Calculated properties

Compound; Space group; expt.; Functional; Result
zinc-blende InP; F-43m; shear modulus 34.3 GPa (isotropic average of measured elastic constants), Young's modulus 89 GPa, C11 102.2 GPa (zinc-blende, single crystal, 298 K, average of three measurements, ultrasound velocity), C12 56.1 GPa (zincblende, 300 K), C44 45.6 GPa, Poisson's ratio 0.36; GFN1-xTB (tight binding); "G_VRH 25.25 GPa; Hill Young's modulus E_H 67.42 GPa; elastic modulus C11 90.65 GPa; elastic modulus C12 56.72 GPa; elastic modulus C44 32.97 GPa; isotropic Poisson ratio (VRH) 0.335"
SrPbS2O6; Pm; -; SevenNet-l3i5 (machine-learned potential); "G_VRH 21.19 GPa; Hill Young's modulus E_H 54.48 GPa; highest zone-center phonon frequency of the computed cell 892.5 cm⁻¹; ΔE_mix vs. P21/m PbSO₃ and P21/m SrSO₃ -3.545 meV/atom; isotropic Poisson ratio (VRH) 0.286; aggregate compressional wave velocity V_P 3.773 km s⁻¹"
Ga2PSb; C2; -; PET-OMAD-S (machine-learned potential); "G_VRH 34.28 GPa; Hill Young's modulus E_H 86.62 GPa; isotropic Poisson ratio (VRH) 0.264; aggregate compressional wave velocity V_P 4.597 km s⁻¹; v_t (polycrystal) 2.605 km s⁻¹; Debye temperature Θ_D from the average sound velocity 298.9 K"
intermetallic Ti₂Nb₂MnFe₇; P3m1; -; PET-OMat-S (machine-learned potential); "G_VRH 65.65 GPa; Hill Young's modulus E_H 166.0 GPa; highest zone-center phonon frequency of the computed cell 353.3 cm⁻¹; ΔE_mix vs. P63mc TiNbFe₄ and P63mc TiNbMn₄ 2.243 meV/atom"
CoIrNiRuSi₈; Pmm2; -; PET-OMat-S (machine-learned potential); "G_VRH 30.92 GPa; Hill Young's modulus E_H 87.15 GPa; highest zone-center phonon frequency of the computed cell 367.3 cm⁻¹"
rock salt europous oxide; -; C11 192 GPa (78 K), C12 42.5 GPa (single crystal, 78 K, ultrasonic velocities), C44 54.2 GPa (single crystal, 78 K, ultrasonic velocities); MACE-MPA-0 (machine-learned potential); "G_VRH 61.93 GPa; Hill Young's modulus E_H 153.5 GPa; elastic modulus C11 184.7 GPa; elastic modulus C12 54.74 GPa; elastic modulus C44 59.99 GPa; isotropic Poisson ratio (VRH) 0.239"
Al3Ga3As4Sb2; Cm; -; PET-OMat-S (machine-learned potential); "G_VRH 35.13 GPa; Hill Young's modulus E_H 87.31 GPa; highest zone-center phonon frequency of the computed cell 335.6 cm⁻¹; ΔE_mix vs. Imm2 Al₃As₂Sb and Imm2 Ga₃As₂Sb 1.156 meV/atom; isotropic Poisson ratio (VRH) 0.243; empirically predicted hardness H_V 5.304 GPa"
intermetallic Fe₂PtPd; Cmmm; -; SevenNet-l3i5 (machine-learned potential); "G_VRH 53.28 GPa; Hill Young's modulus E_H 145.2 GPa; isotropic Poisson ratio (VRH) 0.362"
H₃Li₄N₃Zn; Imm2; -; SevenNet-0+D3(BJ) (machine-learned potential); "G_VRH 40.84 GPa; Hill Young's modulus E_H 101.7 GPa"
GeHfO₈SiZr; I4̄; -; GGA-PBEsol; "G_VRH 98.16 GPa; Hill Young's modulus E_H 258.7 GPa; elastic modulus C11 422.5 GPa; elastic modulus C12 191.5 GPa; elastic modulus C13 146.9 GPa; elastic modulus C33 337.1 GPa"
zirconium scandium ruthenium phosphide ZrSc₂Ru₃P₃; Amm2; -; MACE-MPA-0 (machine-learned potential); "G_VRH 85.69 GPa; Hill Young's modulus E_H 225.3 GPa; highest zone-center phonon frequency of the computed cell 354.7 cm⁻¹; isotropic Poisson ratio (VRH) 0.315; aggregate compressional wave velocity V_P 6.726 km s⁻¹; v_t (polycrystal) 3.498 km s⁻¹"
L10 NiPd; -; -; MACE-MPA-0 (machine-learned potential); "G_VRH 73.61 GPa; Hill Young's modulus E_H 193.7 GPa; elastic modulus C11 272.4 GPa; elastic modulus C12 96.04 GPa; elastic modulus C13 153.1 GPa; elastic modulus C33 227.3 GPa"
Sr4Sn2BiSbP4; I4mm; -; PET-OMat-S (machine-learned potential); "G_VRH 20.37 GPa; Hill Young's modulus E_H 52.39 GPa; highest zone-center phonon frequency of the computed cell 337.9 cm⁻¹; ΔE_mix vs. P4mm Sr₂SnBiP₂ and P4mm Sr₂SnSbP₂ 0.923 meV/atom"
Co₂Fe₂MnNiPdPt; R3m; -; MACE-MPA-0 (machine-learned potential); "G_VRH 63.47 GPa; Hill Young's modulus E_H 167.4 GPa; elastic modulus C11 261.0 GPa; elastic modulus C12 102.5 GPa; elastic modulus C13 91.17 GPa; elastic modulus C33 296.5 GPa"
sodium lithium selenide NaLiSe; F4̄3m; -; AM05; "G_VRH 12.07 GPa; Hill Young's modulus E_H 31.59 GPa; elastic modulus C11 52.52 GPa; elastic modulus C12 15.09 GPa; elastic modulus C44 8.93 GPa"
antifluorite dicalcium silicide; -; -; GGA-PBE; "G_VRH 24.73 GPa; Hill Young's modulus E_H 60.67 GPa; elastic modulus C11 82.96 GPa; elastic modulus C12 14.05 GPa; elastic modulus C44 19.75 GPa; isotropic Poisson ratio (VRH) 0.227"
barium lead sulfide BaPbS₂; R3̄m; -; SevenNet-0 (machine-learned potential); "G_VRH 21.49 GPa; Hill Young's modulus E_H 55.96 GPa; elastic modulus C11 75.07 GPa; elastic modulus C12 32.90 GPa; elastic modulus C13 36.14 GPa; elastic modulus C33 64.52 GPa"
scandium indium nitride ScInN₂; C2/m; -; PET-OMat-S (machine-learned potential); "G_VRH 99.10 GPa; Hill Young's modulus E_H 250.4 GPa"
WMoN2; Pmn21; -; PET-OMAD-S (machine-learned potential); "G_VRH 188.3 GPa; Hill Young's modulus E_H 480.5 GPa"
magnesium zinc oxide MgZn₃O₄; P4̄3m; -; PBEsol+D3(BJ); "G_VRH 23.45 GPa; Hill Young's modulus E_H 66.44 GPa; ΔE_mix vs. F4̄3m ZnO and F4̄3m MgO -19.24 meV/atom"
scandium indium nitride Sc₄InN₅; I4/mmm; -; GGA-PBEsol; "G_VRH 143.6 GPa; Hill Young's modulus E_H 349.3 GPa; elastic modulus C11 416.1 GPa; elastic modulus C12 89.73 GPa; elastic modulus C13 116.5 GPa; elastic modulus C33 366.8 GPa"
FePd; R-3m; -; MACE-MPA-0 (machine-learned potential); "G_VRH 64.11 GPa; Hill Young's modulus E_H 170.1 GPa; elastic modulus C11 271.0 GPa; elastic modulus C12 120.7 GPa; elastic modulus C13 91.56 GPa; elastic modulus C33 323.3 GPa"
scandium vanadium thallium carbide Sc₃V₃Tl₂C₂; P4̄m2; -; MACE-MPA-0 (machine-learned potential); "G_VRH 61.32 GPa; Hill Young's modulus E_H 154.1 GPa; elastic modulus C11 194.8 GPa; elastic modulus C12 63.56 GPa; elastic modulus C13 62.37 GPa; elastic modulus C33 184.6 GPa"
O₄SbTa; Pc; -; MACE-MPA-0 (machine-learned potential); "G_VRH 45.13 GPa; Hill Young's modulus E_H 112.7 GPa; highest zone-center phonon frequency of the computed cell 743.2 cm⁻¹; isotropic Poisson ratio (VRH) 0.249; aggregate compressional wave velocity V_P 4.310 km s⁻¹; v_t (polycrystal) 2.493 km s⁻¹"